Computed values

According to PBEsol, MgHf5 (P4/mmm) has a near-Fermi-level density of states (DOS, window half-width ≈ 0.2 eV) of 1.080 states/eV per atom, a Hill-averaged shear modulus G_H of 41.74 GPa, a Young's modulus E in the Hill approximation of 107.1 GPa, an elastic constant C11 of 174.4 GPa, an elastic constant C12 of 33.77 GPa and an elastic constant C13 of 67.99 GPa.
According to r²SCAN, MnCo3 (Pm-3m) (remark: without LO-TO splitting) has a top zone-centre optical mode of 310 cm⁻¹.
At the PBEsol level, Mn2La2O3S2 (I4/mmm) shows a Hill-averaged shear modulus G_H of 46.56 GPa, a Young's modulus E in the Hill approximation of 118.0 GPa, a maximum local spin moment of 3.749 Bohr magnetons, a Poisson's ratio (Voigt–Reuss–Hill average) of 0.267, a longitudinal wave speed c_L in a polycrystal of 5.048 km/s and a shear sound speed (polycrystalline) of 2.846 km/s.
At the r²SCAN level, magnesium germanium arsenide (I-42d) (pressurized to 3 GPa) shows an average volume per atom of 24 Å3/atom.
According to HSE06, Rh5CoMoGe (Pmmm) has a calculated band gap of 0.0 eV.
At the PET-OMat-S+D3(BJ) (machine-learned potential) level, InSbS3 (Cmc21) shows a lowest q = 0 optical phonon frequency ν_opt (minus sign if imaginary) of 34.86 cm⁻¹.
At the PBEsol level, Ca2Zn2OSe2F2 (I4/mmm) shows an average volume per atom of 16 Å3/atom.
At the MACE-MPA-0 (machine-learned potential) level, SrBaK2I6 (R3) shows an E_form of -1.8 eV atom⁻¹.
According to PBEsol, In6ZnSiN8 (P-42m) has an elastic constant C44 of 85.95 GPa, a Poisson's ratio (Voigt–Reuss–Hill average) of 0.319, a longitudinal wave speed c_L in a polycrystal of 5.893 km/s, a shear sound speed (polycrystalline) of 3.041 km/s and an elastic Debye temperature θ_D of 419.9 K.
At the TM level, PbCu2O2 (I41/amd) shows an effective mass of electrons of 0.33 m0.
At the PET-OMAD-S+D3(BJ) (machine-learned potential) level, Sn3S2Se4 (P-3m1) ((0001) biaxial strain, ε = +4.5%) (remark: doubtful: it relaxed to a cell whose proportions differ from the given one's by over 8%) shows an average volume per atom of 23 Å3/atom.
At the PBEsol level, HgZnSe2 (Pmc21) shows an E_form of -0.4 eV atom⁻¹.
At the r²SCAN level, CdMg5S4Te2 (P3m1) shows a directionally averaged hole effective mass (harmonic mean) of 0.524 m0.
At the r²SCAN level, HgPbSTe (Cm) (remark: without LO-TO splitting) shows a top zone-centre optical mode of 309 cm⁻¹.
At the HSE06 level, GaCu2Zr (Fm-3m) shows a near-Fermi-level density of states (DOS, window half-width ≈ 0.2 eV) of 0.238 states/eV per atom, an average Fermi velocity of 9.273 10⁵ m/s, a Hill-averaged shear modulus G_H of 46.28 GPa, a Young's modulus E in the Hill approximation of 124.5 GPa, an elastic constant C11 of 170.2 GPa and an elastic constant C12 of 115.2 GPa.
According to rMS-RPBEl, Pd2Cr3 (Fmmm) has a near-Fermi-level density of states (DOS, window half-width ≈ 0.4 eV) of 1.028 states/eV per atom.
According to HSE06, tin monosulfide (Pnma) (uniaxial strain ε = +1.2% along [001]) has a calculated direct gap E_g,dir of 1.180 eV. Experimentally, unstrained SnS (alpha-SnS, orthorhombic Pnma) has a smallest direct gap of 1.3 eV (single crystal, 300 K, spectroscopic ellipsometry).
According to SevenNet-l3i5 (machine-learned potential), Zn3S2Se (Cmc21) has a lowest q = 0 optical phonon frequency ν_opt (minus sign if imaginary) of 64.54 cm⁻¹.
According to optB88-vdW, HfTi2N3 (Immm) has an E_form of -2.1 eV atom⁻¹.
At the HISS level, Mo2W (P-1) ((010) biaxial strain, ε = -3%) shows an average volume per atom of 15 Å3/atom.
According to PBEsol, ordered WSi0.5Ge0.5 (Pmmm) (cell parameters taken from Ti2SiGe) (remark: without LO-TO splitting) has a top zone-centre optical mode of 296 cm⁻¹.
At the PBEsol level, SnZn (P-6m2) shows a product of resistivity and electron mean free path in the ab plane of 6.775 10⁻¹⁶ Ω m² and a ρ_0λ along c of 6.923 10⁻¹⁶ Ω m².
According to r2SCAN+rVV10, rock-salt lead selenide ((110) biaxial strain, ε = -1%) has a density ρ of 8.314 g cm⁻³, an average nearest-neighbor distance of 3.039 Å, a shortest Pb–X distance (X in the first shell) of 3.039 Å, a longest Pb–neighbour distance in the first coordination sphere of 3.067 Å and a lattice strain perpendicular to the (110) planes of 0.759 %. Experimentally, unstrained PbSe (Fm-3m) has a density of 8.15 g/cm³ (300 K).
According to HSE06, Ta2Se3 (P21/m) ((100) biaxial strain, ε = -1.2%) has a calculated band gap of 0.0 eV.